First-principles data

Within r²SCAN, Ru2BaLiO8 (C2/m, monoclinic) is found to have a total magnetic moment per atom of 0.2 μ_B/atom.
Within r²SCAN+U, BaCu4TiO17P4 (P4/nmm, tetragonal) is found to have a total magnetic moment per atom of 0.0 μ_B/atom.
Within r²SCAN+rVV10, NpBaSe3 (Pnma, orthorhombic) is found to have a total magnetic moment per atom of 0.0 μ_B/atom.
titanium (P6_3/mmc, hexagonal) was studied in r²SCAN, where its total magnetic moment per atom equals 0.1 μ_B/atom.
Within r²SCAN+rVV10, Ba6Bi2AsS (P21/c) is found to have a total magnetic moment per atom of 0.1 μ_B/atom.
Within r²SCAN, Ca3La2PuN6 (C2/m) is found to have a total magnetic moment per atom of 0.0 μ_B/atom.
Within r²SCAN+rVV10, PaZnCl6 (C2/m, monoclinic) is found to have a total magnetic moment per atom of 0.1 μ_B/atom.
Within r²SCAN, CeIrIn5 (P4/mmm) is found to have a total magnetic moment per atom of 0.0 μ_B/atom.
Measurements on Mn3MgLi2O8 (P4332) find a net moment of 0.643 μB/atom (roughly, at 1.8 K, by magnetisation measurements, on a polycrystal). Mn3MgLi2O8 (P4_332, cubic) was studied in r²SCAN+U, where its total magnetic moment per atom equals 0.6 μ_B/atom.
Cs3VCl6·4H2O (Immm, orthorhombic) was studied in r²SCAN+U, where its total magnetic moment per atom equals 0.1 μ_B/atom.
Ni2Pd5 (C2/c) was studied in r²SCAN, where its total magnetic moment per atom equals 0.5 μ_B/atom.
Mn3Co3Sb2O16 (P1, triclinic) was studied in r²SCAN+U, where its total magnetic moment per atom equals 0.0 μ_B/atom.